Simulation summary

With r2SCAN meta-GGA, we obtain for Ba1 S5 Si2 in I-42d a bulk modulus of 33 GPa.

With r2SCAN meta-GGA, we obtain for Ni3Zr8IrN8Se8 in R-3m a shear modulus of 56 GPa and a Young's modulus of 147 GPa.

Calculations on Al1 F2 in Imma with r2SCAN meta-GGA yield a net magnetic moment of 0.00 μB per atom.

Calculations on the (110) surface of RbNbO3 in P4mm with r2SCAN meta-GGA yield a surface energy of 0.60 J/m².

With r2SCAN meta-GGA, we obtain for Ni1 Os1 Ta6 (100) in Pm-3 (no spin) a surface energy of 2.95 J/m².

With r2SCAN meta-GGA, we obtain for Cr1 La1 Si2 (010) in Cmcm a surface energy of 1.42 J/m².

Calculations on the (001) surface of Cd2Si3Se8 in P-4 with r2SCAN meta-GGA yield a surface energy of 0.44 J/m².

Calculations on Ba2Sr3Rh9P7 in P-6 with r2SCAN meta-GGA yield a net magnetic moment of 0.00 μB per atom.

Experiment gives Li2HgSnSe4 (Pmn21) a band gap of 1.93 eV (single crystal). With HSE06 hybrid DFT, we obtain for Li2HgSnSe4 in Pmn21 a calculated band gap of 1.90 eV.

With r2SCAN+rVV10, we obtain for S1 Si1 Te1 in Cc a density of 3.73 g/cm³, an energy above competing phases of 48 meV/atom and a cohesive energy of 3.84 eV/atom.

With an estimate of Ce³⁺'s light (PBEsol ΔSCF and a learned potential's force constants), we obtain for CaSiN2 in I-42d an estimated Stokes shift of Ce³⁺ of 0.20 eV and an estimated width of each of Ce³⁺'s two emission bands at 300 K of 180 meV.

Calculations on Lu3CuGeS7 in P63 with r2SCAN meta-GGA yield a net magnetic moment of 0.00 μB per atom.

With r2SCAN+U+rVV10, we obtain for Cu1 Na2 O8 S2 in P-1 a formation energy of -1.70 eV per atom.

Calculations on the (110) surface of Hf3SiO8 in P-43m with r2SCAN+rVV10 yield a surface energy of 2.12 J/m².

Calculations on Ag3CuAl4Si4S16 in P-4 with HSE06 hybrid DFT yield a volume of 21.8 Å³ per atom.

Calculations on As2 In1 Li5 Te1 in I-4m2 with r2SCANh yield a volume of 20.5 Å³ per atom.

Calculations on TmMg7B16 in P6/mmm with DFT (PBEsol) yield a formation energy of -0.21 eV per atom.

With HSE06 hybrid DFT, we obtain for F3 Ge1 Tl1 in R3m a calculated least direct gap of 3.81 eV.

With r2SCAN meta-GGA, we obtain for BiW2Se3SBr2Cl in P-1 a formation energy of -0.77 eV per atom.

With r2SCAN meta-GGA, we obtain for Al2 Ni1 Rh1 in Fm-3m a density of 7.10 g/cm³, a cohesive energy of 5.18 eV/atom and a states at Fermi level of 0.60 per eV per atom.

With r2SCANh, we obtain for Ga23 Ir1 O48 Sn6 in P1 a formation energy of -1.98 eV per atom.

Calculations on Cr4 F2 O5 in C2221 with r2SCAN+U+rVV10 yield a density of 4.83 g/cm³ and an energy above competing phases of 35 meV/atom.

With r2SCAN+rVV10, we obtain for Hg1 Te7 in P3121 a volume of 33.4 Å³ per atom.

Calculations on Ga4 Ge3 Ni16 Ta6 in I4/mmm with r2SCAN meta-GGA yield a formation energy of -0.37 eV per atom.